First-principles data

Compound, Symmetry, System, Theory, Remark, Result, expt.
Sb2S3, -, sheet, PBE, -, calculated energy gap 0.7 eV, -
Bi2Te3, -, 2D sheet, LDA, -, mean in-plane stiffness (2D Young's modulus) 57.43 N/m, -
CuS, P4_2/mmc, -, BLYP, -, density of states N(E) averaged over approximately E_F ± 0.2 eV 0.383 states/eV per atom; average electron speed at the Fermi level 6.312 10⁵ m/s, -
Ga4Se3S, P3m1, under biaxial strain of -1.2% in the (0001) plane, PBE+D3(BJ), -, strain along the (0001) plane normal 0.715 %, -
CdZnTe2, R3m, under biaxial strain of -4.5% in the (0001) plane, PBEsol, -, mean in-plane stress (negative in compression) -4.189 GPa, -
cubic CdF2, -, under biaxial strain of -1.2% in the (001) plane, GW (G0W0 from PBE), -, calculated energy gap 5.6 eV, "unstrained CdF2 (cubic fluorite, Fm-3m): band gap 8.0 eV"
ScIn2AlN4, P-42m, -, PBEsol, -, mean clamped-ion dielectric constant 6.800; long-wavelength index of refraction (isotropic average) 2.608, -
SnZrO3, Pm-3m, -, MACE-MPA-0 (machine-learned potential), -, Hill shear modulus 58.06 GPa; modulus of elasticity (Hill average) 155.3 GPa; c11 285.1 GPa; c12 95.64 GPa; c44 41.37 GPa; VRH Poisson's ratio 0.337, -
Sr2TlAsI2, P-6m2, +0.75% biaxial strain in the (0001) plane, PBE, -, lowest optical phonon frequency at Γ (imaginary shown as negative) 30.55 1/cm, -
In5P4As, I-4, -, HSE06@PBE, -, calculated minimum direct band gap 0.877 eV, -
ZrSi3C2Ge2, Pmm2, -, PBEsol, -, ρ_calc 4.495 g/cm^3; mean nearest-neighbour (NN) spacing 2.050 angstrom; a 3.114 angstrom; b 3.474 angstrom; lattice constant c 11.78 angstrom; average Zr-site bond length (2 nearest neighbors) 2.174 angstrom, -
AgAl, P-6m2, "+2.4% uniaxial strain along [0001], other dimensions held", PBE, doubtful, strain energy 4.839 meV atom⁻¹, -
Ta2NbN3, P-6, -, PBEsol, -, atomic volume 11 Å³/atom, -
Ni, P6_3/mmc, -, PBEsol, -, atomic volume 10 Å³/atom, "Ni (Fm-3m): volume 10.94 Å³/atom (293 K, diffraction)"
Cs2Ba2Cl3Br3, P-4m2, -, PBE, -, ΔE_f -2.2 eV per atom, -
Pt4GeSi3, P2_1/m, -, PBE, -, density of states N(E) averaged over approximately E_F ± 0.4 eV 0.258 states/eV per atom, -
SnO, Pmn21, +1% biaxial strain in the (010) plane, PBE+D3(BJ)+SOC, doubtful: it relaxed to a cell whose proportions differ from the given one's by over 8%, atomic volume 18 Å³/atom, unstrained SnO (P4/nmm): volume 17.46 Å³/atom (diffraction)
HfZrTi2O8, C222, -, PBE, doubtful: it includes the strain energy of another functional's geometry, ΔE_f -3.3 eV per atom, -
Cu3Ga2AlO6, C2/m, -, PBE, -, ρ_calc 5.680 g/cm^3; mean nearest-neighbour (NN) spacing 1.905 angstrom; a 5.154 angstrom; b 8.929 angstrom; lattice constant c 6.008 angstrom; lattice parameter β (conventional cell) 106.6 deg, -
WReS2Te2, P-6m2, -, PBE+D3(BJ), -, density of states N(E) averaged over approximately E_F ± 0.2 eV 0.408 states/eV per atom, -
alpha-Si3N4, P31c, under biaxial strain of -1% in the (0001) plane, PBEsol, -, atomic volume 10 Å³/atom, unstrained Si3N4 (P31c): volume 10.49 Å³/atom (diffraction)
WMo, R3, under biaxial strain of -1.2% in the (10-10) plane, MACE-MPA-0 (machine-learned potential), -, strain energy 3.272 meV atom⁻¹; mean in-plane stress (negative in compression) -2.908 GPa, -
InGa3N4, Cm, +3% biaxial strain in the (100) plane, GFN1-xTB (tight binding), -, atomic volume 15 Å³/atom, -
Pt3IrGe2Si2, Pm, -, PBEsol, -, average Ir-site bond length (10 nearest neighbors) 2.665 angstrom, -
GeSiO4, Cmmm, under biaxial strain of -0.75% in the (001) plane, PBE, -, a 6.098 angstrom; b 6.161 angstrom; lattice constant c 2.821 angstrom; ρ_calc 5.161 g/cm^3; mean nearest-neighbour (NN) spacing 1.823 angstrom; shortest O–neighbor distance in the first coordination shell 1.809 angstrom, -
PbAs2Nb2O9, I4/mmm, -, PBE, -, atomic volume 13 Å³/atom, -
Li2NiW2O8, P-1, "+2% biaxial strain in the (010) plane, other dimensions held", PBE, -, magnetization M 0.2 μB/atom, -
Ge2SSe, P21/m, -2.4% uniaxial strain along [100], PBEsol, -, calculated minimum direct band gap 0.946 eV, "unstrained Ge2SSe (alloy, Pnma): smallest direct gap 1.38 eV (polarised absorption and photoreflectance)"
Fe5Co2PtNi2, P4mm, -, PBEsol, -, magnetization M 1.8 μB/atom, -
NiHI, P63/mmc, +0.75% uniaxial strain along [0001], PBE, -, mean transverse strain ε_trans -0.096 %, -
MoReS4, P-6m2, -, PBE, doubtful: it includes the strain energy of another functional's geometry, ΔE_f -0.7 eV per atom, -
HfO2, Pca21, -, MS2, doubtful: it includes the strain energy of another functional's geometry, energy difference ΔE with respect to the fluorite structure -59.70 meV atom⁻¹, -